DFT results

With AM05, we obtain for YNiSi (space group P6̄m2) a density of states within about 0.2 eV of the Fermi level of 0.743 states/eV per atom and a mean Fermi velocity of 4.128 10⁵ m/s.
With HSE06 hybrid DFT, we obtain for In₂Al₂PAs₃ (space group P4̄m2) (on the lattice of In2Al2PSb3) a calculated band gap of 0.51 eV.
Calculations on CsK₃Pb₄O₆ (space group R3) with GGA-PBEsol yield a calculated band gap of 1.67 eV.
Calculations on Mo3WIr2Ni2 (space group Fmm2) with DFT-LDA (remark: doubtful: it includes the strain energy of another functional's geometry) yield an energy of mixing from Mo2IrNi and W2IrNi in the Pmmm structure of -2.131 meV/atom.
With HSE06 hybrid DFT, we obtain for KSc₂NbO₆ (space group C2/m) a lowest optical phonon at the zone centre (negative if imaginary) of -111.0 cm⁻¹.
With BEEF-vdW, we obtain for D022 TaAl₃ (space group I4/mmm) (+2% biaxial strain in the (001) plane) (remark: without LO-TO splitting) a top optical phonon of 325 cm-1.
Calculations on Mn₂PdGe (space group P4/mmm) with HSE06 hybrid DFT yield a density of states within about 0.2 eV of the Fermi level of 0.301 states/eV per atom, a spin polarisation near the Fermi level of -3.97 % and a largest spin moment on one atom of 4.342 μB.
With DFT-LDA, we obtain for HfTi₃Si₂ (space group P3̄m1) (remark: doubtful: it includes the strain energy of another functional's geometry) an energy of formation of -0.67 eV/atom.
Calculations on NiCuSb2 (space group P-3m1) (+1% biaxial strain in the (11-20) plane) with GGA-PBEsol yield a lowest optical phonon at the zone centre (negative if imaginary) of 112.1 cm⁻¹.
With SevenNet-0 (machine-learned potential), we obtain for NaLuBi2O6 (space group R3) a lowest optical phonon at the zone centre (negative if imaginary) of 93.30 cm⁻¹.
With r2SCAN+D3(BJ), we obtain for Hg₃Sb₂AsP₃ (space group Cm) a volume of 27.2 Å³/atom.
With DFT-LDA, we obtain for AgIn3As2S2 (space group P-4m2) (at 1.5 GPa) a lowest optical phonon at the zone centre (negative if imaginary) of 29.74 cm⁻¹.
With DFT-LDA, we obtain for CS₂ (space group Pa3̄) (remark: without LO-TO splitting) a top optical phonon of 1537 cm-1. Experiment gives CS2 (Cmce) a highest zone-centre phonon of 1530 cm⁻¹ (ATR infrared).
Calculations on YPb₂BiO₆ (space group C2/m) (on the lattice of YPb2SbO6) with r2SCAN meta-GGA (remark: without LO-TO splitting) yield a top optical phonon of 720 cm-1.
With GGA-PBEsol, we obtain for Nb8MoW (space group P-1) a bulk modulus of 202 GPa.
Calculations on Ti3Pt2Al (space group P4/mmm) with GGA-PBEsol yield an energy of formation of -0.75 eV/atom.
Calculations on Fr₃At₂IBr₃Cl₃ (space group Cm) with HSE06 hybrid DFT yield a calculated band gap of 2.94 eV.
Calculations on Y5In (space group P4/mmm) with vdW-DF2 yield a calculated band gap of 0.00 eV.
Calculations on SnSe₂ (space group R3m) with rVV10 (remark: doubtful: it relaxed to a cell whose proportions differ from the given one's by over 8%) yield a density of states within about 0.2 eV of the Fermi level of 0.454 states/eV per atom and a mean Fermi velocity of 6.117 10⁵ m/s.
Calculations on Ba₄BiAsO₈ (space group Cmmm) with r2SCAN meta-GGA yield an energy of formation of -2.33 eV/atom.
Calculations on SrPb₃S₄ (space group Cmmm) with RS-DDH yield a calculated band gap of 1.23 eV.
Calculations on MgZnTe₂ (space group R3m) (-0.75% biaxial strain in the (0001) plane) with PET-OMat-S (machine-learned potential) yield an energy relative to the unstrained cell of 0.819 meV/atom and a mean in-plane stress, positive in tension of -0.560 GPa.
With GGA-PBEsol, we obtain for GaAl₂As₂Sb (space group Imm2) (+3.6% biaxial strain in the (010) plane) a volume of 26.1 Å³/atom.
With GGA-PBEsol, we obtain for Pb₂ZnSSe₂ (space group Imm2) a bulk modulus of 35 GPa.